We ran rev-vdW-DF2 on Bi3PTe6 [R3m] and found that its formation energy per atom is -0.10 eV per atom.

We ran G0W0+BSE on SrSnZr2O6 [R3] and found that its n(589 nm) with excitonic effects is 2.146.

When sodium bismuth titanate [Cmm2] (at the lattice parameters of NaBiSn2O6) is calculated with BLYP (remark: doubtful), the CBM effective mass is 1.22 mₑ.

We ran r2SCAN+D3(BJ)-ATM on Ti4SnSiC2 [P-6m2] (uniaxially strained by +0.5% along [11-20]) and found that its mean atomic volume is 13.8 Å³/atom.

When CsGeO6Cl [P312] (uniaxially strained by +0.8% along [11-20]) is calculated with DFT (r2SCAN), the energy relative to the unstrained structure is 0.370 meV atom⁻¹ and the σ (uniaxial, tension positive) is 1.231 GPa.

When C13H16Ru [P212121] (at 4 GPa) is calculated with PET-MAD-S 1.6+D3(BJ) (machine-learned potential), the mean atomic volume is 7.0 Å³/atom. In experiments on C13H16Ru (P212121) at ambient pressure, the volume is 8.90 Å³/atom (150 K, diffraction).

When C3Se2 [Cmce] is calculated with r2SCAN+D3(BJ), the mh* (harmonic average over directions) is 0.619 mₑ.

We ran N12 on In5GaSb5As [P3m1] (biaxially strained by +0.75% in the (0001) plane) and found that its mean atomic volume is 33.0 Å³/atom.